## In2Zn3Se6 (R3)
HSE12 results
theoretical band gap Eg: 2.2 eV

## Mo5Ta2 (C2/m)
HSE results
atomic volume: 16 Å³/atom

## VNbLu2O8 (I-4m2)
HSE results
formation enthalpy: -3.2 eV/atom

## InGaP2 (P3m1), +1.5% biaxial strain in the (0001) plane, other dimensions held
vdW-DF-cx results
hole effective mass mh* harmonically averaged over directions: 0.156 m₀

## SnCu2S2Te (Imm2)
WC results
Hill-averaged shear modulus GH: 22.18 GPa
VRH Young's modulus: 59.78 GPa
polycrystalline Poisson's ratio ν (Hill average): 0.347
longitudinal sound speed in the polycrystalline material: 4.196 km s⁻¹
transverse elastic wave velocity in the polycrystal: 2.030 km s⁻¹
Debye temperature ΘD from the average sound velocity: 240.6 K

## MgTiN2 (R-3m)
r²SCAN+D3(BJ) results
hole effective mass mh* harmonically averaged over directions: 0.403 m₀

## Cu3Co4 (I4/mmm), -1% uniaxial strain along [100]
GGA-PBEsol results
net spin moment: 0.9 μ_B/atom

## SrPb2Te3 (P-3m1)
r²SCAN+rVV10 results
atomic volume: 35 Å³/atom

## Al2O3 (Pbca)
r²SCAN results
atomic volume: 8 Å³/atom
observed: Al2O3 (R-3c): volume = 8.50 Å³/atom (diffraction)

## CdLi2SiSe4 (Pmn21)
r²SCAN results
theoretical min. direct gap: 2.462 eV

## Co3Pt4Cu5 (P3m1), -0.75% uniaxial strain along [11-20]
HSE results
theoretical band gap Eg: 0.0 eV

## magnesium acetylide (MgC2) (P42/mnm), +1.5% biaxial strain in the (110) plane, other dimensions held
vdW-DF-C09 results
conduction-band effective mass: 0.43 m₀

## AgCuTiF8 (P3m1), at 12 GPa
PBEsol+DMFT results
largest screened d-shell local moment in the paramagnetic phase: 0.977 Bohr magnetons
maximum short-time (τ = 0) d-shell moment: 0.992 Bohr magnetons
quasiparticle mass renormalization: 1.000

## PdNa2I6 (R-3)
rev-vdW-DF2 results
B0: 16 GPa

## In2MgGeN4 (I-42m)
r²SCAN results
conduction-band effective mass: 0.14 m₀

## GaNiHf (P-62m), +2% uniaxial strain along [0001]
WC results
D(E) averaged from about 0.2 eV below to about 0.2 eV above EF: 0.395 states/eV per atom

## PdNb2Te4 (C2/m)
LDA results
D(E) averaged from about 0.2 eV below to about 0.2 eV above EF: 0.584 states/eV per atom

## LuClAt2 (R3m)
HSE06+D3 results
theoretical min. direct gap: 2.786 eV
hole effective mass mh* harmonically averaged over directions: 0.517 m₀

## V5TaC4 (P4/m)
HSE results
atomic volume: 10 Å³/atom

## IrCoRu6 (Pm-3)
r²SCAN results
net spin moment: 0.1 μ_B/atom

## ordered Ga0.625Al0.375Se0.875S0.125 (P3m1), at 0.5 GPa
rev-vdW-DF2 results
theoretical band gap Eg: 0.8 eV

## VCu2NaS4 (P-42m), +2.4% uniaxial strain along [110], other dimensions held
LDA results
conduction-band effective mass: 2.46 m₀

## ThCr2Si2-type Cu2BaS2, +1.5% uniaxial strain along [110]
vdW-DF-cx results
lowest zone-center optical phonon frequency (negative if imaginary): 79.55 cm⁻¹

## GaIn5N5As (P3m1)
PET-OMAD-S (machine-learned potential) results
lowest zone-center optical phonon frequency (negative if imaginary): 26.60 cm⁻¹

## YBrClI (P-1), -0.5% uniaxial strain along [010]
MACE-MPA-0+D3(BJ) (machine-learned potential) results
E_strained − E_unstrained: 0.122 meV atom⁻¹
uniaxial stress (tension positive): -0.250 GPa

## Pd8Mn (I4/mmm), -1.5% biaxial strain in the (110) plane
HSE12 results
D(E) averaged from about 0.2 eV below to about 0.2 eV above EF: 0.373 states/eV per atom
near-EF spin polarization: -57.94 %
max. atomic spin moment ms: 4.461 Bohr magnetons

## Cu2AsCl (P3m1), at 1.5 GPa
r²SCAN results
ΔV/V0: -1.992 %

## MoBiN3 (Ama2)
BEEF-vdW results
conduction-band effective mass: 0.46 m₀

## ordered In0.4Ga0.6As0.6Sb0.4 (R3m), +0.75% uniaxial strain along [0001]
r²SCAN results
a: 4.258 Å
cell parameter along the c axis: 52.87 Å
D_calc: 5.443 g/cm³
mean nearest-neighbour (NN) spacing: 2.567 Å
d_min(Sb–first shell): 2.633 Å
maximum first-shell bond length around antimony: 2.815 Å

## ReCaF6 (R-3m)
HSE results
D_calc: 5.455 g/cm³
mean nearest-neighbour (NN) spacing: 2.027 Å
a: 7.071 Å
cell parameter along the c axis: 7.177 Å
average distance from the Ca site to its 12 nearest neighbors: 2.683 Å

## Ga2CuPSe2 (I-4m2)
LDA results
formation enthalpy: -0.4 eV/atom

## In2Ni4Au3 (C2/m), +2% biaxial strain in the (001) plane
AM05 results
D(E) averaged from about 0.2 eV below to about 0.2 eV above EF: 0.623 states/eV per atom